Formula & Space group & Case & Functional & Result & experiment \\
\hline
AgCu7 & #225 & - & r2SCAN & shear modulus 52 GPa; modulus of elasticity in tension 140 GPa & - \\
Pt7YSi2 & #139 & - & r²SCAN+rVV10 & calculated band gap Eg 0.00 eV & - \\
SrZnPF & P4/nmm & - & r2SCAN & formation energy -2.12 eV/atom & - \\
Re3Rh & P63/mmc & - & r2SCAN & mass density 19.09 g/cm3; decomposition energy (negative if stable) -52 meV per atom; cohesive energy per atom 7.19 eV/atom; electronic density of states at the Fermi level N(EF) 0.85 per eV per atom & - \\
zabuyelite (Li2CO3) & C2/c & - & r2SCAN & shear modulus 27 GPa; modulus of elasticity in tension 71 GPa & - \\
stannite ZnCu2GeS4 & - & - & r²SCAN+rVV10 & LTC in the direction of easiest heat flow at room temperature from the phonon Boltzmann equation at the r2SCAN level 10.76 W m-1 K-1 & - \\
SrP3 & C2/m & - & r2SCAN & formation energy -0.78 eV/atom & - \\
InScS3 & #141 & - & r²SCAN+rVV10 & mass density 3.68 g/cm3; decomposition energy (negative if stable) 34 meV per atom; cohesive energy per atom 4.68 eV/atom & - \\
Tl2Pd3Sr & #191 & - & r2SCAN & formation energy -0.46 eV/atom & - \\
Y2O2(O2) & C2/m & temperature: 300 & Boltzmann equation in the hybrid HSE06 & average κL at room temperature (HSE06, BTE) 16.93 W m-1 K-1; lowest directional lattice thermal conductivity at room temperature from the Boltzmann transport equation with HSE06 15.11 W m-1 K-1; ratio of maximum to minimum directional lattice thermal conductivity at room temperature from the Boltzmann transport equation with HSE06 1.18; average phonon linewidth as a percentage of frequency at room temperature from a BTE calculation at the HSE06 level 1.20 %; HSE06 BTE fraction of phonon thermal conductivity arising from intermode tunneling at room temperature 1.00 % & - \\
chalcopyrite GaAgTe2 & - & - & r²SCAN with spin-orbit coupling & signed inversion gap at the r2SCAN level (positive if normal, negative if inverted) 0.62 eV & - \\
BiTl2Au & #63 & - & r²SCAN+rVV10, with independent particles & Im(ñ) of the film at 248 nm 2.32; Re(ñ) of the film at 248 nm 0.99 & - \\
cubic VSrO3 & - & - & r2SCAN & maximum local magnetic moment 0.82 Bohr magnetons; Js 0.21 T; Fermi-level spin polarization magnitude 99 %; energy of the lowest non-ferromagnetic order relative to the ferromagnetic state 4 meV per magnetic atom & - \\
AlFeLa2O6 & #14 & - & r²SCAN+U & maximum local magnetic moment 4.00 Bohr magnetons; Js 0.00 T; energy of the lowest non-ferromagnetic order relative to the ferromagnetic state -12 meV per magnetic atom & - \\
CuSr2O2Cl & #166 & temperature: 300, mass of: Cu, mass: 39.3 & Boltzmann equation in r²SCAN, with Cu's mass set to 39.3 & Tr(κph)/3 at room temperature from the phonon Boltzmann equation at the r2SCAN level, with one atomic species assigned a different mass 5.19 W m-1 K-1; r2SCAN Boltzmann-transport lattice thermal conductivity κl along the best-conducting direction at room temperature after mass substitution on one element 5.63 W m-1 K-1; minimum over directions of the lattice thermal conductivity κl at room temperature from r2SCAN Boltzmann transport with mass substitution on one element 4.32 W m-1 K-1; lattice thermal conductivity anisotropy κ_max/κ_min at room temperature with one element's mass changed (BTE, r2SCAN) 1.30; direction-averaged κL at room temperature without isotope scattering (r2SCAN phonon BTE, modified atomic mass for one element) 5.23 W m-1 K-1; mean relative phonon linewidth at room temperature (BTE, r2SCAN, one element's mass changed) 1.80 % & - \\
Cd2SbTe & P-6m2 & - & r²SCAN+rVV10 & transport spin polarization (negative if minority spins dominate) 0.00 %; square root of the Fermi-surface average of v_F² 8.49 10⁵ m/s; lowest Drude plasma frequency in any crystal direction 2.91 eV; electron mean free path–resistivity product λρ_0 20.6 10⁻¹⁶ Ω m²; minimum ρλ over the transport axes 15.8 10⁻¹⁶ Ω m²; ρλ along the worst axis 51.0 10⁻¹⁶ Ω m² & - \\
Sn2Lu2O7 & #227 & temperature: 300 & HSE06 & lattice thermal conductivity along the most conductive direction at room temperature from the Boltzmann transport equation with HSE06 2.32 W m-1 K-1; directionally averaged lattice thermal conductivity κL of the isotopically pure crystal at room temperature from the HSE06 phonon BTE 2.34 W m-1 K-1; Γ_4ph/Γ_total of heat-carrying modes (300 K, BTE, HSE06) 15.8 %; phonon mean free path at which the normalized cumulative κL reaches 0.5 (BTE with HSE06, T = 300 K) 25.1 nm; lattice thermal conductivity along the a axis at room temperature from the Boltzmann transport equation with HSE06 2.32 W m-1 K-1; bb component of the lattice thermal conductivity tensor at room temperature (BTE with HSE06 force constants) 2.32 W m-1 K-1 & - \\
Hf3Se2 & I4/mmm & scheme: MBD-FI, parts: layers & HSE06+MBD-FI & exfoliation energy E_exf from HSE06 with the MBD-FI dispersion correction 39.1 meV Å⁻² & - \\
HfTe4 & #124 & - & r2SCAN & shear modulus 24 GPa; modulus of elasticity in tension 56 GPa & - \\
ThSbTe & #129 & - & r²SCAN+rVV10 & mass density 8.94 g/cm3; decomposition energy (negative if stable) -50 meV per atom; cohesive energy per atom 5.11 eV/atom; electronic density of states at the Fermi level N(EF) 0.41 per eV per atom & - \\
D03 Fe3Si & - & - & r2SCAN & total magnetic moment per atom 1.64 μ_B/atom & saturation moment per atom 1.21 μB (D0_3 (AlFe3 type), 6.5 K) \\
double perovskite IrCuLa2O6 & #14 & - & r2SCAN & maximum local magnetic moment 0.58 Bohr magnetons; Js 0.19 T; Fermi-level spin polarization magnitude 100 %; energy of the lowest non-ferromagnetic order relative to the ferromagnetic state 7 meV per magnetic atom & IrCuLa2O6 (triclinic double perovskite, P-1): ordered moment 0.69 μB (for Cu, 1.6 K, neutron powder diffraction) \\
CdMgSi2As4 & #82 & - & HSE06 & calculated minimum direct band gap 1.90 eV & - \\
BaN6 & #11 & - & r²SCAN+rVV10 & maximum M2 (longitudinal acoustic mode) 35.02 10⁻¹⁵ s³/kg; highest value of the Brillouin figure n⁷p²/(ρv) 1298 10⁻⁹ m² s/kg; pressure derivative of the average refractive index (dn/dP) 14.35 10⁻³ per GPa & - \\